r²SCAN predicts that Rb3YCl6 (R-3, #148) has a V/N of 35.5 Å3/atom.
r²SCAN gives Ra2AuInO4 (P4/mmm, #123) a softest optical mode frequency at q = 0 (negative if unstable) of 59.35 cm-1.
LAK predicts that Cu2HgSnS2Se2 (Fmm2, #42) (remark: doubtful: it includes the strain energy of another functional's geometry) has a formation enthalpy of -0.35 eV/atom.
r²SCAN predicts that YHf2N3 (I4/mmm, #139) has a theoretical density of 10.84 g/cm³, a mean nearest-neighbour distance of 2.252 Å, a unit-cell parameter a of 3.284 Å and an average Hf-site bond length (6 nearest neighbors) of 2.304 Å.
r²SCAN predicts that CaMgTe2 (R-3m) has a formation enthalpy of -1.44 eV/atom.
GGA-PBEsol gives CsTlTiF6 (P312, #149) a bulk modulus K of 17 GPa.
Measurements on BaAg5 (P6/mmm) find a volume of 21.94 Å³/atom (diffraction). BLYP gives BaAg5 (F-43m, #216) a V/N of 24.7 Å3/atom.
GLLB-SC predicts that AgCu2PS4 (Pmn21, #31) (+1.6% (001) biaxial strain, out-of-plane dimension fixed) has a theoretical direct band gap of 2.546 eV.
HSE predicts that Sn2OBr2 (C2/m, #12) has a theoretical band-gap energy of 3.01 eV.
Measurements on unstrained CoSi2 (Fm-3m) find a volume of 12.87 Å³/atom (diffraction). DFT-LDA predicts that fluorite-type cobalt disilicide (+1% biaxial strain parallel to (110)) has a V/N of 12.4 Å3/atom.
r²SCAN predicts that Sc2CuPdAl2 (C2/m, #12) has a DOS near E_F (about ±0.2 eV) of 0.681 states/eV per atom.
HISS predicts that InGa4AlP6 (P3m1, #156) (remark: without LO-TO splitting) has a top zone-centre optical mode of 480 cm-1.
GGA-PBEsol gives In3GaPSb3 (Pm, #6) (applied [001]–[010] shear of +3%) a softest optical mode frequency at q = 0 (negative if unstable) of 25.57 cm-1.
PBEsol+DMFT predicts that Sr2FeNbO6 (Fm-3m) (remark: not the ground state) has a largest persistent d-electron local moment in the paramagnet of 4.664 Bohr magnetons and a max. instantaneous d moment of 4.696 Bohr magnetons.
GGA-PBEsol gives V4CN (C2/m, #12) (constrained to the Ta4CN lattice) a DOS near E_F (about ±0.2 eV) of 0.823 states/eV per atom, an orientationally averaged unscreened plasma frequency of 2.930 eV and a direction-averaged resistivity scaling figure of merit (ρ_0λ) of 14.20 10⁻¹⁶ Ω m².
r²SCAN gives IrPt3 (I4/mmm, #139) a formation enthalpy of 0.07 eV/atom.
r²SCAN gives InGa6P4Sb3 (Cm, #8) (remark: without LO-TO splitting) a top zone-centre optical mode of 358 cm-1.
r²SCAN gives Hg2Zn2S3Se (R3m, #160) a softest optical mode frequency at q = 0 (negative if unstable) of 19.24 cm-1, a κ_l,avg (300 K) of 1.037 W m-1 K-1, an in-plane (⊥ c) lattice thermal conductivity at room temperature of 1.352 W m-1 K-1 and a lattice thermal conductivity (κ_xx + κ_yy + κ_zz)/3 at room temperature with one isotope per element of 1.055 W m-1 K-1.
r²SCAN gives CsK3Au2BiSb (Pm, #6) a formation enthalpy of -0.56 eV/atom.
SCAN+rVV10 gives Sr4S3Se (Pm-3m, #221) a m_h* (harmonic average over directions) of 0.518 m₀.
SG4 gives Na2Li2CaP2 (R-3m, #166) (constrained to the Na2Li2SrP2 lattice) (remark: without LO-TO splitting) a top zone-centre optical mode of 393 cm-1.
PET-OMat-S (machine-learned potential) predicts that Co3NiMn4 (Im-3m, #229) has a V/N of 11.9 Å3/atom.
TASK predicts that MgZnSSe (Pmm2, #25) has a theoretical direct band gap of 3.812 eV.
PET-OMat-S (machine-learned potential) predicts that BaSrHgAs2 (Cmc21) has a G_H of 21.35 GPa, a polycrystalline Young's modulus (Hill) of 53.49 GPa, a Hill-averaged Poisson ratio of 0.253, a polycrystalline longitudinal sound velocity of 3.249 km s⁻¹, a transverse wave speed c_T in a polycrystalline solid of 1.869 km s⁻¹ and a θ_D from the mean sound velocity of 196.2 K.